Calculated properties

| Compound | Space group | System | Theory | Volume per atom [Å³/atom] | experimental value |
|---|---|---|---|---|---|
| HfIr$_{2}$Mg$_{2}$TiZn$_{2}$ | P-4m2 | - | rev-vdW-DF2 | 16 | - |
| Ta10Nb3 | P-1 | at 3 GPa | PET-MAD-S 1.6 (machine-learned potential) | 18 | - |
| Ca$_{6}$LiN$_{3}$Na$_{2}$Se$_{3}$ | C2/m | - | r²SCAN | 20 | - |
| Al3GaP4S12Se4 | P1 | -0.5% biaxial strain in the (001) plane | PBEsol | 23 | - |
| Sn4H6Cl10Si4 | P-1 | - | HSE06+D3 | 28 | - |
| GaNiW$_{6}$ | Pm-3 | - | r²SCAN | 15 | - |
| TaSiGe | P3112 | - | r²SCAN | 15 | - |
| Hf$_{3}$Rh$_{5}$ | Pbam | - | PET-OMAD-S (machine-learned potential) | 16 | volume = 15.90 Å³/atom (diffraction) |